DFT results

DFT-PBEsol predicts that Ge<sub>3</sub>Si<sub>3</sub>C in Cm (-2% uniaxial strain along [001]) has a mean atomic volume of 17.9 Å³ per atom.

WC gives Al<sub>4</sub>P<sub>2</sub>AsSb in Pmm2 (+0.5% uniaxial strain along [100]) a computed E<sub>g</sub> of 0.52 eV.

DFT-r2SCAN gives LiInO in P4/mmm a N(E) within ~0.2 eV of E<sub>F</sub> of 0.118 states/eV per atom.

DFT-PBE predicts that Ti<sub>2</sub>SrBaO<sub>6</sub> in Fm-3m (-1.5% biaxial strain in the (001) plane) has a crystal density of 5.575 g/cm^3, a mean nearest-neighbor separation of 2.135 Å, a shortest center-to-vertex distance in the Sr coordination polyhedron of 2.775 Å, a distance from Sr to its farthest first-shell neighbor of 2.812 Å and a (001) out-of-plane strain of 1.095 %.

DFT (LDA) gives PtScSb in F-43m (on the lattice of ScNiSb) a directional harmonic mean hole mass ⟨1/m<sub>h</sub>*⟩⁻¹ of 0.304 m_e.

DFT-PBE gives dyscrasite (Ag<sub>3</sub>Sb) in Pmm2 a formation energy of 0.08 eV per atom. Experimentally, Ag3Sb (Pmm2) has a formation enthalpy of 0.841 kJ/mol, or 0.002179 eV/atom (298.15 K, solid-state galvanic cell).

PET-OMat-S (machine-learned potential) gives Ag2CuSn in P21/m (remark: without LO-TO splitting) an ω<sub>max</sub>(Γ) of 161 cm⁻¹.

DFT-PBEsol gives WHf<sub>3</sub>Ge<sub>3</sub>Si<sub>5</sub> in P2 (on the lattice of Ti3WGe3Si5) a N(E) within ~0.4 eV of E<sub>F</sub> of 0.241 states/eV per atom.

PET-MAD-S 1.6 (machine-learned potential) predicts that Ge<sub>5</sub>Si<sub>3</sub> in Cm (+1% biaxial strain in the (001) plane) has a strain-induced change in total energy of 2.138 meV/atom and an average of the two in-plane principal stresses (tension taken as positive) of 1.485 GPa.

MACE-MPA-0 (machine-learned potential) gives ZrMg<sub>2</sub>GeO<sub>6</sub> in R3 an elastic stiffness coefficient c<sub>44</sub> of 68.00 GPa, a Hill-averaged Poisson ratio of 0.266, a speed of sound (longitudinal, polycrystalline) of 7.145 km/s, a shear sound speed (polycrystalline) of 4.035 km/s and an elastic Debye temperature θ<sub>D</sub> of 600.8 K.

LDA (VWN) gives LiLuO2 in R-3m a computed minimum direct band gap of 4.458 eV.

HSE06@PBE gives LiC in Immm (+3% biaxial strain in the (001) plane) a computed minimum direct band gap of 4.819 eV.

PET-OMAD-S+D3(BJ) (machine-learned potential) gives BiTaO4 in I41/amd a mean atomic volume of 15.4 Å³ per atom. When BiTaO4 (Pnna) is measured, the volume is 13.72 Å³/atom (diffraction).

vdW-DF-C09 gives MoNb<sub>3</sub>S<sub>8</sub> in Pmm2 (+2% uniaxial strain along [001]) a strain-induced change in total energy of 3.874 meV/atom and an axial stress under uniaxial loading (tensile positive) of 3.442 GPa.

rev-vdW-DF2 predicts that MoNbS<sub>4</sub> in P-6m2 has a frequency of the lowest Γ-point optical mode (negative values denote imaginary frequencies) of 30.21 cm⁻¹.

rev-vdW-DF2 predicts that SnHf3Se2Te6 in P3m1 has a formation energy of -0.57 eV per atom.

PET-OMAD-S (machine-learned potential) predicts that BaTe2 in I4/mcm has a frequency of the lowest Γ-point optical mode (negative values denote imaginary frequencies) of -31.30 cm⁻¹.

DFT-r2SCAN gives In<sub>4</sub>ThC<sub>4</sub> in I4/m an elastic Debye temperature θ<sub>D</sub> of 323.7 K.

SCAN gives SnSiO<sub>4</sub> in Cmmm (-2% biaxial strain in the (001) plane) a computed E<sub>g</sub> of 3.22 eV.

SCAN gives Ga<sub>6</sub>AgIr in P-6m2 a computed E<sub>g</sub> of 0.00 eV.

DFT-PBE gives rutile TiO<sub>2</sub> (-2.4% uniaxial strain along [001]) a static dielectric constant ε<sub>0</sub> of 1298.4. Experimentally, unstrained TiO2 (rutile, P42/mnm) has a static permittivity of 85 (ceramic, 99.5% TiO2).

DFT-PBE predicts that LaNbO4 in P-4m2 has a formation energy of -2.79 eV per atom.

HSE06@PBE gives ZrSnS<sub>2</sub>Se<sub>2</sub> in P3m1 a computed E<sub>g</sub> of 1.34 eV.

DFT (LDA) predicts that a two-dimensional structure of NiPS<sub>3</sub> (+4.5% biaxial strain in its plane) (remark: doubtful) has a vacuum work function of 5.43 eV.

DFT-r2SCAN gives ZrCe<sub>3</sub>O<sub>8</sub> in P4/mmm a computed minimum direct band gap of 2.224 eV.

DFT (LDA) predicts that Sn<sub>3</sub>GeSi<sub>2</sub>N<sub>8</sub> in Pm (remark: doubtful: it includes the strain energy of another functional's geometry) has a formation energy of -0.43 eV per atom.

DFT-r2SCAN predicts that Ti<sub>2</sub>CGe MAX phase (+1% uniaxial strain along [0001]) has an a-axis lattice constant of 3.080 Å, a cell length c of 13.04 Å, a crystal density of 5.593 g/cm^3, a mean nearest-neighbor separation of 2.281 Å, a shortest center-to-vertex distance in the C coordination polyhedron of 2.125 Å and a distance from C to its farthest first-shell neighbor of 2.125 Å. In the lab, unstrained Ti2CGe (MAX phase, P63/mmc) shows a = 3.07, c = 12.93 Å. In the lab, unstrained Ti2CGe (P63/mmc) shows a density of 5.68 g/cm³ (theoretical density from lattice parameters).

DFT-PBE predicts that Co<sub>4</sub>Ba<sub>7</sub>Ge<sub>9</sub> in Fmm2 has a computed lowest unoccupied minus highest occupied band energy on the Brillouin-zone sampling grid (can exceed the band gap, 0 if smaller than 0.1 eV) of 0.00 eV.

WC gives orthorhombic Cu<sub>3</sub>LaBa<sub>2</sub>O<sub>7</sub> (-1% biaxial strain in the (001) plane) a N(E) within ~0.4 eV of E<sub>F</sub> of 0.470 states/eV per atom.

DFT-PBE predicts that KAlHf2O6 in Amm2 has a directional harmonic mean hole mass ⟨1/m<sub>h</sub>*⟩⁻¹ of 1.984 m_e.

SCAN gives TiSiO<sub>4</sub> in P-3m1 (on the lattice of GeSiO4) a computed E<sub>g</sub> of 4.29 eV.

DFT-PBEsol gives M'-type TaYO<sub>4</sub> (-1% biaxial strain in the (100) plane) a directional harmonic mean hole mass ⟨1/m<sub>h</sub>*⟩⁻¹ of 1.808 m_e, a strain-induced change in total energy of 2.378 meV/atom and an average of the two in-plane principal stresses (tension taken as positive) of -2.846 GPa.